Calculated properties

WFeNi6 in P4/mmm, at 5 GPa by EAM (force field) -> V/N 11 Å³ per atom
intermetallic MoTa2Nb4 in C2/m by DFT-PBEsol -> V/N 17 Å³ per atom
RbMg4Bi3 in P4/mmm by r2SCAN+D4 -> V/N 32 Å³ per atom
In7GaSe4S4 in P3m1, +1.5% uniaxial deformation along [0001] by PET-OMat-S+D3(BJ) (machine-learned potential) -> V/N 28 Å³ per atom
intermetallic TiPdAu in I4mm by SOGGA -> V/N 15 Å³ per atom
intermetallic HgZn5 in P-62m by DFT-PBEsol -> V/N 16 Å³ per atom
intermetallic Mn2CrGa3 in P4/mmm by PET-OMat-S (machine-learned potential) (remark: not the ground state) -> V/N 14 Å³ per atom
intermetallic USn3 in P4/mmm, biaxial ε_∥ = +4.5%, (110) plane by DFT (LDA) -> V/N 24 Å³ per atom [observed: unstrained USn3 (Pm-3m): volume 24.49 Å³/atom (diffraction)]
Ca2ZnGe in Fm-3m by DFT-PBEsol -> V/N 23 Å³ per atom
intermetallic Sc2HfZr3Al6 in C2, ordered Imm2 structure with 33% unlike-atom pairs by PET-MAD-S 1.6 (machine-learned potential) -> V/N 19 Å³ per atom
TaAg8 in I4/mmm, at 6 GPa by MACE-MPA-0 (machine-learned potential) -> V/N 17 Å³ per atom
Hg2Cd2STe3 in Pmmm by DFT-PBEsol -> V/N 25 Å³ per atom